BaGe [Cmcm] by PBE => average volume per atom 33.5 Å^3/atom; vs experimental value: volume = 32.45 Å³/atom (diffraction)
Hf₂ZrBa₃O₉ [Cmmm] by MACE-MPA-0 (machine-learned potential) => average volume per atom 15.1 Å^3/atom